Calculated properties

CuCrO₂ [R3̄m] | PBEsol+U, on the crystal relaxed again in that, with a U of 2.8 eV on Cr | highest Γ phonon frequency (with NAC) 744 1/cm
SrFe₂As₂ [I4/mmm] | r2SCAN+D4 | local spin moment on Fe 2.84 Bohr magnetons [measured: ordered moment = 0.94 μB (for Fe)]
In₄Se₃ [Pnnm] | revPBE+D3 | longitudinal sound speed cl 3.13 km/s | shear-wave speed 1.75 km/s | Debye temperature (ΘD) 190 K [measured: longitudinal speed of sound = 3.15 km/s (polycrystal, ultrasonic measurement), transverse speed of sound = 1.81 km/s (polycrystal, ultrasonic measurement), Debye temperature = 198 K (from elastic constants, ultrasonic pulse-echo)]
Cs₂AgVS₄ [Fddd] | B3LYP | lattice parameter along the a axis 6.028 Å | b-axis length 14.610 Å | c 25.251 Å [measured: a = 5.846, b = 13.943, c = 24.241 Å (on the paper's own axes)]
V2C [Pbcn] | r2SCAN+D3 | mean atomic volume 10.6 Å^3/atom [measured: volume = 10.99 Å³/atom (diffraction)]
KTA (KTiO(AsO₄)) | HSE06+D3 | mean atomic volume 14.1 Å^3/atom [measured: volume = 14.57 Å³/atom (diffraction)]
orthorhombic I | vdW-DF3-opt2 | calculated direct band gap 1.10 eV [measured: band gap = 1.24 eV]
alpha-Na₂MoO₄ | DFT (r2SCAN) | lattice parameter along the a axis 9.049 Å [measured: a = 9.109 Å (298 K, diffraction)]
Ba₂InSbSe₅ [Cmc2₁], on the r2SCAN+rVV10 structure | HISS | calculated direct band gap 2.32 eV
BaMnF₄ [Cmc2₁] | revPBE+D3 | lattice parameter along the a axis 4.284 Å | b-axis length 15.398 Å | c 6.055 Å [measured: a = 4.219, b = 15.098, c = 6.001 Å (245 K, diffraction, on the paper's own axes)]
Pd₂Ga [Pnma] | DFT (PBE) | formation enthalpy -0.63 eV/atom [measured: formation enthalpy = -193.2 kJ/mol (powder, direct synthesis calorimetry)]
cubic Na₂S | DFT (r2SCAN) | E_coh 2.98 eV/atom [measured: cohesive energy = 2.94 eV per atom (heats of formation)]
cubic SrGeO₃ | r2SCAN+D4 | compression modulus 196 GPa [measured: bulk modulus = 194 GPa (powder X-ray diffraction in a diamond anvil cell)]
Tl₂Hg₃Te₄ [C2/c] | DFT (r2SCAN) | formation enthalpy -0.26 eV/atom
AgBiP₂S₆ [P1̄] | OFR2 | mean atomic volume 22.1 Å^3/atom [measured: volume = 21.67 Å³/atom (293 K, diffraction)]
pyrite-type RuS₂ [Pa3̄] | optB86b-vdW | formation enthalpy -0.66 eV/atom [measured: formation enthalpy = -47 kcal/mol, or -0.679 eV/atom (298 K)]
EuWO4 [I41/a] | HSEsol | local spin moment on Eu 6.78 Bohr magnetons | local spin moment on W 0.01 Bohr magnetons
LiF | r2SCAN+D3 | G_iso 62.2 GPa | Young's modulus of a randomly oriented polycrystal 149 GPa | ν_iso 0.197 | elastic stiffness coefficient c11 152 GPa | elastic stiffness coefficient c12 46.6 GPa | elastic stiffness coefficient c13 46.6 GPa [measured: shear modulus = 45 GPa, Young's modulus = 110 GPa, Poisson's ratio = 0.225, C11 = 112 GPa (293 K), C12 = 45.6 GPa (single crystal)]
Ta4AlC3 [P63/mmc] | optB86b-vdW | elastic stiffness coefficient c33 382 GPa | elastic stiffness coefficient c44 178 GPa | elastic stiffness coefficient c66 149 GPa
D03 Fe3Ga [Fm-3m] | r2SCAN0 | magnetic moment per atom 2.25 Bohr magnetons per atom
CrCl₂ [Pnnm] | SCAN (remark: in its own antiferromagnetic order) | magnetic moment per atom 0.00 Bohr magnetons per atom
KClO₄ [Pnma] | DFT (r2SCAN) | mean atomic volume 14.9 Å^3/atom [measured: volume = 14.80 Å³/atom (120 K, diffraction)]
hP12-WB₂ | B3LYP | lattice parameter along the a axis 3.027 Å | c 14.040 Å [measured: a = 2.981 Å (powder, 300 K, X-ray diffraction)]
pyrite-type NiS₂ | r2SCAN+D4 | compression modulus 98 GPa [measured: bulk modulus = 109 GPa (vaesite, linear P-V fit to 4 GPa, static compression)]